DFT results

formula & space group & system & experiment & functional & remark & result \\
\hline
hexagonal InBN$_{2}$ & P-62m, No. 189 & - & - & r²SCAN+rVV10 & - & volume 12 Å³/atom \\
germanium monoselenide & - & two-dimensional (2D) nanosheet, under an in-plane biaxial strain of +1% & - & GGA-PBE & - & electron affinity 3.5 eV \\
willemite-II Si3N4 & I-43d & - & Si3N4 (P63/m): volume = 10.39 Å³/atom (200 K, diffraction) & rev-vdW-DF2 & - & volume 10 Å³/atom \\
rhombohedral ordered Ga$_{1.5}$Al$_{0.5}$O$_{3}$ & R3, No. 146 & - & Ga1.5Al0.5O3 (alloy, monoclinic beta, C2/m): band gap = 5.15 eV (film, XPS energy loss onset) & GW (G0W0 from PBE) & - & theoretical band gap 4.9 eV \\
Tl3MnReO8 & Cm & - & - & PBE+U & - & formation energy -1.6 eV/atom \\
monoclinic NiCo$_{2}$VSi$_{2}$ & P2$_{1}$/m, No. 11 & +1% [001] uniaxial strain, lateral dimensions fixed & - & GGA-PBEsol & - & theoretical band gap 0.0 eV \\
trigonal ordered Cd$_{0.5}$Mg$_{0.5}$S & P3m1, No. 156 & - & - & rSCAN & doubtful: it includes the strain energy of another functional's geometry & formation energy -1.2 eV/atom \\
tetragonal diindium pentatelluride & I4/m, No. 87 & - & In2Te5 (phase not stated): formation enthalpy = -175.3 kJ/mol (298.15 K) & PET-OMat-S+D3(BJ) (machine-learned potential) & - & formation energy -0.2 eV/atom \\
hexagonal ReTiS$_{4}$ & P-6m2, No. 187 & - & - & PBE+D3(BJ) & - & density of states within about 0.2 eV of the Fermi level 0.656 states/eV per atom; spin polarisation near the Fermi level 31.64 %; largest spin moment on one atom 0.253 μB \\
trigonal PbSi$_{5}$C$_{6}$ & P31m, No. 157 & - & - & GGA-PBEsol & - & formation energy 0.1 eV/atom \\
monoclinic V$_{9}$Na$_{2}$O$_{19}$ & C2/m, No. 12 & - & - & PBE+U & - & largest spin moment on one atom 1.130 μB \\
orthorhombic SnHfO$_{4}$ & Cmmm, No. 65 & under uniaxial strain of -0.5% in the [001] direction & - & PBE0@PBE & - & theoretical band gap 4.7 eV \\
hexagonal Pb$_{3}$Si$_{3}$N$_{8}$ & P-6, No. 174 & - & - & MACE-MPA-0 (machine-learned potential) & - & bulk modulus 65 GPa \\
monoclinic Ga$_{6}$AsSb$_{5}$ & Cm, No. 8 & biaxially strained by -1% in the (001) plane & - & r2SCAN meta-GGA & - & theoretical smallest direct gap 0.163 eV \\
L10 PtCo & - & 6 GPa & - & GGA-PBEsol & - & change in volume -2.203 % \\
tetragonal ordered In$_{0.2}$Ga$_{0.8}$As & I-4, No. 82 & - & In0.2Ga0.8As (alloy, F-43m): band gap = 1.13 eV (film, 300 K, direct, epitaxial single crystal on (100) GaAs, n = 1e17 to 1e18 cm-3, electroreflectance) & PBEsol0 & - & theoretical band gap 1.7 eV \\
orthorhombic hafnium germanate & Cmmm, No. 65 & biaxially strained by -1.5% in the (001) plane & - & DFT-LDA & - & lattice constant a 6.358 Å; lattice constant b 6.478 Å; lattice constant c 3.054 Å; density 8.320 g/cm³; mean distance to the nearest neighbour 1.908 Å; shortest distance from O to its first shell of neighbours 1.847 Å \\
orthorhombic Nb$_{2}$TaSrO$_{6}$ & Amm2, No. 38 & - & - & SCAN & doubtful: it includes the strain energy of another functional's geometry & formation energy -2.5 eV/atom \\
cubic HfZrBa$_{2}$O$_{6}$ & Fm-3m, No. 225 & - & - & r2SCAN meta-GGA & doubtful & hole mass (harmonic mean over directions) 1.259 m_e \\
In2GaAlO6 & R3 & - & - & SevenNet-0+D3(BJ) (machine-learned potential) & - & bulk modulus 183 GPa \\
GaB5As6 & Pmm2 & -1% uniaxial strain along [001] & - & DFT-LDA & - & theoretical band gap 0.2 eV \\
NaLaPb2O6 & I-42m & - & - & MACE-MPA-0 (machine-learned potential) & without LO-TO splitting & highest zone-center phonon 635 cm-1 \\
orthorhombic ordered Hf$_{0.75}$Ti$_{0.25}$O$_{2}$ & Amm2, No. 38 & - & - & r2SCAN meta-GGA & doubtful: it includes the strain energy of another functional's geometry & formation energy -3.7 eV/atom \\
Hg5S2SeTe2 & I4mm & - & - & GGA-PBE & - & density of states within about 0.2 eV of the Fermi level 0.490 states/eV per atom \\
tetragonal Pb$_{3}$CGe$_{2}$ & I-4m2, No. 119 & - & - & GGA-PBEsol & - & density 8.090 g/cm³; mean distance to the nearest neighbour 2.542 Å; lattice constant a 4.185 Å; lattice constant c 18.26 Å; mean distance from the Pb site to its first shell of neighbours 2.542 Å \\
tetragonal RbLuTe$_{2}$ & I4/mcm, No. 140 & - & - & SevenNet-0 (machine-learned potential) & - & bulk modulus 12 GPa \\
rhombohedral ZnMgGe$_{2}$O$_{6}$ & R3, No. 146 & - & - & BLYP & - & theoretical band gap 2.2 eV \\
monoclinic ordered Hf$_{0.8}$Ti$_{0.2}$N & C2/m, No. 12 & - & - & GGA-PBE & - & volume 11 Å³/atom \\
orthorhombic GaB$_{7}$N$_{4}$P$_{4}$ & Pmm2, No. 25 & - & - & PBE+D3(BJ) & - & density 2.715 g/cm³; mean distance to the nearest neighbour 1.597 Å; lattice constant a 5.888 Å; lattice constant b 6.598 Å; lattice constant c 5.122 Å; mean distance from the Ga site to its 3 nearest neighbours 1.941 Å \\
tetragonal PbZrBa$_{2}$O$_{6}$ & P4/mmm, No. 123 & - & - & r2SCAN meta-GGA & - & theoretical smallest direct gap 0.879 eV \\
Y3AlO6 & R3 & +1.6% biaxial strain in the (0001) plane & - & GGA-PBEsol & - & volume 13 Å³/atom \\
orthorhombic PbSnSi$_{2}$O$_{8}$ & Imm2, No. 44 & 5 GPa & - & SCAN & - & hole mass (harmonic mean over directions) 1.450 m_e \\